Simulation summary

[r²SCAN+rVV10 with independent particles and HSE06's gap, where absorption reaches 1 per μm] ordered RbTa0.5Nb0.5N2 (I-4, tetragonal) (remark: by direct transitions alone, 0.11 eV above the indirect gap): photon energy at which absorption reaches 1 per μm = 3.30 eV
[r²SCAN+rVV10] indium aluminum telluride (InAlTe3) (Cc, monoclinic): net magnetic moment = 0.00 μB/atom
[r²SCAN+U] gadolinium copper cobalt oxide (Gd2CuCoO6) (R-3, rhombohedral): largest atomic moment = 6.86 μB
[r2SCAN] potassium niobium oxide (KNb4O6) (P4/mmm, tetragonal): logarithmic mean energy of the phonons that couple in r2SCAN = 23.5 meV, London penetration depth without defects in r2SCAN = 72 nm, coherence length without defects in r2SCAN = 103 nm, spread of the superconducting gap over the Fermi surface in r2SCAN = 132 %, product of λ and the phonons' mean square energy = 576 meV²
[r2SCAN] Na3Y(BO3)2 (P2_1/c, monoclinic): static dielectric constant = 9.1
[the Bethe-Salpeter equation (on r²SCAN's bands, from G0W0's gap)] LiPHF5 (P-1, triclinic), gap: G0W0: calculated photon energy of the first bright exciton (counted from G0W0's gap) = 10.33 eV
[DD-r²SCANH with spin-orbit coupling] sodium tin selenide (Na2SnSe3) (Cc, monoclinic): calculated band gap = 2.79 eV
[r²SCAN+rVV10] AuI2Cl (C2/m, monoclinic): volume = 35.9 Å³/atom
[r²SCAN+rVV10] Y3C3SBr (C2/m, monoclinic): volume = 18.5 Å³/atom
[r2SCAN] BaGaH5 (R32): volume = 12.6 Å³/atom
[r2SCAN] marcasite-type RuAs2 (Pnnm): formation energy = -0.45 eV/atom
[HSE06] bismuth cadmium hafnium oxide (Bi2CdHfO6) (R3, rhombohedral): calculated band gap = 4.24 eV
[r²SCAN+rVV10] cesium titanium oxide (Cs2Ti2O5) (R-3m, rhombohedral): net magnetic moment = 0.00 μB/atom
[HSE06] Ag2AlIO6 (R3): calculated band gap = 2.04 eV
[r2SCAN] hafnium phosphide (HfP) (P-6m2, hexagonal): net magnetic moment = 0.38 μB/atom
[r2SCAN] magnesium platinum fluoride (MgPtF6) (R-3, rhombohedral): net magnetic moment = 0.00 μB/atom
[r2SCAN] BeP8 (P-31m): volume = 14.2 Å³/atom
[r²SCAN+rVV10] Sr3Ge2O3Te3 (R3m): formation energy = -1.94 eV/atom
[r2SCAN] Ti2O3S (C2, monoclinic): net magnetic moment = 0.00 μB/atom
[r2SCAN] Li-Pb-Sn compound Li2PbSn2 (P4/mmm, tetragonal): formation energy = -0.23 eV/atom
[r2SCAN] samarium vanadium oxide (SmVO4) (P2_1/c, monoclinic): volume = 12.9 Å³/atom; vs measured: SmVO4 (I41/amd): volume = 13.89 Å³/atom (diffraction)
[r2SCAN] ThRuSi2 (Cmcm): density = 8.63 g/cm³, cohesive energy = 6.20 eV/atom, states at Fermi level = 0.65 per eV per atom
[r²SCAN+rVV10 with independent particles and r²SCAN+rVV10's gap, at long wavelengths] Tl2PoI6 (Fm-3m, cubic): long-wave birefringence by independent particles = 0.000, long-wave refractive index by independent particles = 2.73
[r2SCAN] Sc-Pt-Zn compound ScPt2Zn (Fm-3m, cubic): share of sunlight that a flat surface absorbs = 30 %, plasmonic quality −ε1/ε2 at 633 nm = 1.40, reflectance at 633 nm = 72 %, transmittance of daylight through a film 10 nm thick = 52 %, contrast of the reflectance between polarisations at 633 nm = 0 points, ratio of the second-greatest to the greatest of the three principal plasma energies = 1